scheelite-type KRuO4: calculated and measured properties

Density: calculated: DFT (r2SCAN) 3.37 g/cm³; hybrid DFT (HSE06) 3.2 g/cm³; DFT (PBEsol) 3.404 g/cm³; DFT (PBE) 3.12 g/cm³; r2SCAN+rVV10 3.49 g/cm³ | lab: 3.32 g/cm³
Lattice constant a: calculated: DFT (PBE) 5.742 Å; DFT (r2SCAN) 5.636 Å; DFT (PBEsol) 5.628 Å | lab: 5.609 Å (scheelite type, X-ray diffraction)
Curie-Weiss temperature: calculated: DFT (r2SCAN) -36 K | lab: -77 K (from the magnetic susceptibility, on a powder)